{"compound": "(110)-oriented RhNiCuZn surface", "space_group": "F-43m, cubic", "system": "t_film = 4.1 Å", "method": "LDA", "magnetic moment per atom [μB per atom]": 0.19}
{"compound": "(101)-oriented V8Mo surface", "space_group": "I4/mmm, tetragonal", "system": "t_film = 11.3 Å", "method": "r2SCAN+SOC", "work function [eV]": 3.88}
{"compound": "(100)-oriented Ba2ThAg2Se5 surface", "space_group": "C2/m, monoclinic", "system": "t_film = 19.0 Å", "method": "HSE06", "calculated band gap [eV]": 1.72}
{"compound": "(001)-oriented CsHg2GaSe4 surface", "space_group": "I222, orthorhombic", "system": "t_film = 13.7 Å", "method": "HSE06", "calculated band gap [eV]": 2.53}
{"compound": "FePd5Sb", "space_group": "P4/mmm, tetragonal", "system": "neutral Sb vacancy defect, 28-atom simulation cell", "method": "r2SCAN", "density of states N(E) averaged over approximately EF ± 0.4 eV [states/eV per atom]": 0.525, "net spin magnetic moment per cell [μ_B]": 0.000, "largest local spin magnetic moment μ_spin [μ_B]": 3.690}
{"compound": "TiCu2Al", "space_group": "P63/mmc, hexagonal", "method": "r2SCAN", "average volume per atom [Å³ per atom]": 13.9, "experiment": "TiCu2Al (Fm-3m): volume = 13.66 Å³/atom (diffraction)"}
{"compound": "(101)-oriented TaNb4Ga3 surface", "space_group": "I4/mcm, tetragonal", "system": "t_film = 4.5 Å", "method": "r2SCAN", "surface energy σ [J m⁻²]": 2.13}
{"compound": "Mg5Pd", "space_group": "P4/mmm, tetragonal", "system": "neutral Pd vacancy defect, 24-atom simulation cell", "method": "vdW-DF-cx", "density of states N(E) averaged over approximately EF ± 0.4 eV [states/eV per atom]": 0.380}
{"compound": "ε-Ti2N", "space_group": "P42/mnm, tetragonal", "method": "PBEsol", "average volume per atom [Å³ per atom]": 12.0, "experiment": "volume = 12.37 Å³/atom (diffraction)"}
{"compound": "W2SSe3", "space_group": "Imm2, orthorhombic", "system": "neutral Li interstitial, 24-site supercell, all Δμ = 0 relative to the elemental phases", "method": "r2SCAN", "remark": "doubtful: it includes the strain energy of another functional's geometry", "energy of formation [eV]": -0.14}
{"compound": "AgNCO", "space_group": "P21/m, monoclinic", "system": "Mn substitutional on Ag, 1/8 substitution", "method": "DSH", "calculated largest energy gap near the Fermi level [eV]": 3.240, "calculated highest occupied to lowest unoccupied eigenvalue gap [eV]": 2.082, "net spin magnetic moment per cell [μ_B]": 4, "largest local spin magnetic moment μ_spin [μ_B]": 4.061}
{"compound": "Cs4HF2Br", "space_group": "Pmmm", "method": "LDA", "ΔHf [eV/atom]": -2.10}
{"compound": "In3Ga4As7", "space_group": "R3, rhombohedral", "system": "neutral In interstitial, 28-site supercell, all Δμ = 0 relative to the elemental phases", "method": "LDA", "remark": "doubtful: it includes the strain energy of another functional's geometry", "energy of formation [eV]": 2.15}
{"compound": "TiV6Mo5", "space_group": "Cmmm", "system": "(010) surface, 19.4 Å film", "method": "r2SCAN", "density of states N(E) averaged over approximately EF ± 0.2 eV [states/eV per atom]": 1.049}
{"compound": "RhCu4Al5", "system": "(110) film, about 9 Å thick ({310} on the underlying cubic axes), with Ni for the outermost Cu", "method": "AM05", "density of states N(E) averaged over approximately EF ± 0.2 eV [states/eV per atom]": 0.455}
{"compound": "Ga2Al5PAs6", "space_group": "Cm, monoclinic", "system": "neutral Al vacancy defect (site 4 of 5), 28-site supercell, all Δμ = 0 relative to the elemental phases", "method": "HSE06", "remark": "doubtful: it includes the strain energy of another functional's geometry", "energy of formation [eV]": 5.24}
{"compound": "LaIrZn", "space_group": "Imma", "method": "PET-OMAD-S (machine-learned potential)", "compression modulus [GPa]": 121}
{"compound": "BaZrO3", "space_group": "R-3c, rhombohedral", "system": "Ta substitutional on Zr, 1/6 substitution", "method": "DSH", "calculated largest energy gap near the Fermi level [eV]": 4.950, "calculated highest occupied to lowest unoccupied eigenvalue gap [eV]": 0.000, "experiment": "undoped BaZrO3 (cubic perovskite, Pm-3m): band gap = 4.8 eV (powder, UV-visible spectroscopy)"}
{"compound": "TiCo2Si", "space_group": "Fm-3m", "system": "(110) surface, 8.0 Å film", "method": "r2SCAN", "surface energy σ [J m⁻²]": 2.43}
{"compound": "ScZrCoZn", "space_group": "F-43m, cubic", "system": "Hf substitutional on Sc, 1/8 substitution", "method": "HSEsol", "density of states N(E) averaged over approximately EF ± 0.4 eV [states/eV per atom]": 0.448, "spin polarization around the Fermi energy [%]": 20.14, "net spin magnetic moment per cell [μ_B]": 5.738, "largest local spin magnetic moment μ_spin [μ_B]": 1.837}
{"compound": "HfZrTa2Sn2", "space_group": "Fmm2, orthorhombic", "method": "r2SCAN", "average volume per atom [Å³ per atom]": 21.0}
{"compound": "(11-20)-oriented rhombohedral In2O3 surface", "system": "t_film = 5.5 Å", "method": "PBEsol+D3", "calculated direct band gap [eV]": 0.882, "experiment": "bulk In2O3 (Ia-3): optical gap = 3.7 eV"}
{"compound": "Ga3Al5P5As3", "space_group": "Cm, monoclinic", "method": "PBEsol", "isotropic shear modulus μ (Hill approximation) [GPa]": 45.22, "E_VRH [GPa]": 114.2, "Hill-averaged Poisson ratio": 0.263, "theoretical Vickers hardness (Hv, empirical model) [GPa]": 6.828}
{"compound": "V4Mo5", "space_group": "C2/m", "system": "(110) surface, 11.2 Å film", "method": "HSE06", "density of states N(E) averaged over approximately EF ± 0.2 eV [states/eV per atom]": 0.622}